cubic Sc₃InN₄ (Pm-3m), +1% biaxial strain in the (001) plane / GGA-PBEsol / lowest optical phonon frequency at Γ (imaginary shown as negative) 154.2 1/cm
CsCl-type CdO / M06-SX / average volume per atom 12 Å³ per atom; vs observed: CdO (Fm-3m): volume = 12.94 Å³/atom (diffraction)
InGaP2 (P3m1) / HSE / average volume per atom 23 Å³ per atom
hexagonal SrRuO₃ (P6₃mc), at 20 GPa / PBEsol+DMFT / maximum PM-phase persistent d-shell moment 0.591 Bohr magnetons / largest instantaneous d-electron local moment 1.588 Bohr magnetons / mass enhancement factor 1.706